Computed values

According to MACE-MPA-0 (machine-learned potential), MoO6W in P4mm, #99 (+0.8% strain applied along the [100] axis) has a cell volume per atom of 14.6 A^3/atom.
According to GW (G0W0@PBE), N3NaSi2 in Cmc21, #36 has a theoretical energy band gap of 6.06 eV.
According to MS2, a two-dimensional structure of Cd2ClP (+2.4% in-plane uniaxial strain perpendicular to the shortest lattice vector, other dimensions fixed) (remark: doubtful) has an E_vac − E_CBM of 4.42 eV.
According to PBE+D3(BJ), TaWS2Se2 in P-6m2 (+1.6% uniaxial strain along [11-20], other dimensions held) has a mean nearest-neighbour distance of 2.501 angstrom, a shortest S nearest-neighbour distance of 2.436 angstrom and a largest S–ligand distance in the first coordination shell of 2.448 angstrom.
At the optB86b-vdW level, SnGeSi2O8 in Cmm2 (-1% biaxial strain in the (001) plane) shows an electron effective mass of 0.33 m0.
According to DFT (PBEsol), CTiW in R3m, #160 has a N(E) within ~0.2 eV of EF of 0.703 states/eV per atom and an average Fermi velocity of 2.597 10⁵ m/s.
At the DFT-LDA level, MgO in Fm-3m (+2.4% biaxial strain in the (111) plane) (remark: without LO-TO splitting) shows a highest optical phonon frequency at Γ of 375 cm^-1. In the lab, unstrained MgO (rocksalt, Fm-3m) shows a highest zone-centre phonon of 396 cm⁻¹ (single crystal, 300 K, infrared spectroscopic ellipsometry).
At the HSE06 hybrid DFT level, FeGaO3 in R32, #155 (P = 4 GPa) shows a magnetic moment of 0.00 μB per atom. Measurements on FeGaO3 (orthorhombic Pc2_1n, Pna21) at ambient pressure find a saturation moment per atom of 0.09 μB (ceramic, 5 K, vibrating sample magnetometry).
At the DFT (PBEsol) level, CSi5 in P-3m1 (remark: without LO-TO splitting) shows a highest optical phonon frequency at Γ of 719 cm^-1.
At the rev-vdW-DF2 level, AlCl2CrO2 in Pmm2, #25 (+1.5% strain applied along the [010] axis) shows a unit-cell parameter a of 3.150 angstrom, a b-axis lattice constant of 3.827 angstrom, a cell length c of 7.719 angstrom, a volumetric mass density of 3.246 g/cc, a mean nearest-neighbour distance of 2.076 angstrom and a shortest Cl nearest-neighbour distance of 2.312 angstrom.
At the DFT (PBEsol) level, high quartz (O2Si) ((0001)-plane biaxial strain: +2%) shows a cell volume per atom of 14.0 A^3/atom. In the lab, unstrained O2Si (P6222) shows a volume of 13.23 Å³/atom (diffraction).
According to r2SCAN meta-GGA, 33R-CSi in R3m, #160 (-1.5% strain applied along the [11-20] axis) has a theoretical energy band gap of 2.21 eV. As measured, unstrained CSi (33R, R3m) has a band gap of 3.0 eV.
At the PBE+D3(BJ) level, MoReS8Ti2 in P3m1, #156 shows a magnetic moment of 0.03 μB per atom.
According to rVV10, CuGeO2 in P4/nmm, #129 (remark: without LO-TO splitting) has a highest optical phonon frequency at Γ of 597 cm^-1.
At the HSE06@PBE level, Li2O6SbTa in R3, #146 (P = 9 GPa) shows a theoretical energy band gap of 5.06 eV.
According to MACE-MPA-0+D3(BJ) (machine-learned potential), GeO7SiY2 in Cm, #8 has a bulk elastic modulus of 128 GPa.
At the DFT (PBEsol) level, HfO6PbTi2 in P4/mmm, #123 (same cell size and shape as BaTi2HfO6) shows a mean nearest-neighbour distance of 2.066 angstrom and an average nearest-neighbor distance at the 12-coordinate Pb site of 2.973 angstrom.
At the BLYP level, O12ReW3 in Cm, #8 (P = 5 GPa) shows a N(E) within ~0.4 eV of EF of 0.123 states/eV per atom.
At the DFT (PBEsol) level, Mn3O6Se in R3, #146 shows a magnetic moment of 0.70 μB per atom.
At the DFT-LDA level, cubic SnTe (+1.6% strain applied along the [110] axis) shows an energy relative to the unstrained structure of 1.143 meV/atom and an axial stress under uniaxial loading (tensile positive) of 0.705 GPa.
At the DFT (PBEsol) level, Li16NbOP8Ta in R3, #146 ((0001)-plane biaxial strain: +1%) shows a cell volume per atom of 15.9 A^3/atom.
According to DFT-LDA, Ba2YNbO6 in Fm-3m (+2% biaxial strain in the (111) plane, other dimensions held) (remark: doubtful: the result may have an error that comes from the set-up or the analysis) has an electron effective mass of 0.67 m0.
At the HSE06@PBE level, F6KRbZn2 in Fm-3m, #225 shows a theoretical smallest direct gap of 6.098 eV.
According to PBE+D3, Ba3SSe2 in P-6m2 has a theoretical energy band gap of 2.33 eV.